Computed values

According to DFT (r2SCAN), AuCu₂Li (space group I4̄m2, #119) (+2.4% equibiaxial strain in (110)) has a V/N of 14 Å^3/atom.
At the DFT-PBEsol level, Na₃TaF₈ (space group C2/c, #15) (at 6 gigapascals) shows a V/N of 11 Å^3/atom. In the lab, Na3TaF8 (C2/c) at ambient pressure shows a volume of 12.28 Å³/atom (153 K, diffraction).